DFT results

Ba3In4O9 in R32 | DFT-PBEsol | formation energy from the elements -2.04 eV atom⁻¹
Ga2N2NbZr3 in P3m1, in the Ti3NbGa2N2 lattice | BEEF-vdW | density of electronic states g(E) within roughly 0.2 eV on either side of the Fermi level 0.420 states/eV per atom
Na2AlGaS4 in I-42m | SevenNet-l3i5+D3(BJ) (machine-learned potential) (remark: without LO-TO splitting) | maximum zone-center phonon frequency (no LO-TO splitting) 458 1/cm
ordered Mg0.2Cd0.8S in I-4m2 | BEEF-vdW | average electron effective mass 0.17 m₀
CsBaN3O6 in R3 | DFT (r2SCAN) | static dielectric constant κ 6.1
B20 RuGe in P213, +1.5% biaxial strain in the (111) plane | hybrid DFT (HSE06) | theoretical direct band gap 0.694 eV | E(ε) − E(0) 8.428 meV atom⁻¹ | average in-plane normal stress (+ tensile, − compressive) 6.243 GPa; vs measured: unstrained RuGe (B20 cubic, P213): band gap = 0.15 eV (ceramic, electrical resistivity)
C2GeSi2Sn in I-4m2 | DFT (LDA) | density of electronic states g(E) within roughly 0.2 eV on either side of the Fermi level 0.171 states/eV per atom
LiZrPtGa in F-43m | PET-MAD-S 1.6 (machine-learned potential) | compression modulus 132 GPa
L21 MnPd2Sn | DFT (LDA) | magnetic moment per atom 1.01 μB/atom; vs measured: saturation moment per atom = 1.058 μB (saturation magnetisation)
AlBiTeZn in R3m | PET-OMat-S (machine-learned potential) | formation energy from the elements -0.18 eV atom⁻¹
Na2Rb2SeTe in P4mm | hybrid DFT (HSE06) | theoretical E_gap 2.69 eV
CsAgI2 in P4/nmm | hybrid DFT (HSE06) | V/N 44.2 Å³ per atom
Ti2Ag in I4/mmm | hybrid DFT (HSE06) | V/N 17.1 Å³ per atom
PtS3SeSn in C2/m | revM11 | theoretical direct band gap 6.027 eV
Ir4Mg3In5 in P-43m | OFR2 | formation energy from the elements -0.26 eV atom⁻¹
BrH2La in R-3m, external pressure of 1.5 GPa | rVV10 | V/N 18.1 Å³ per atom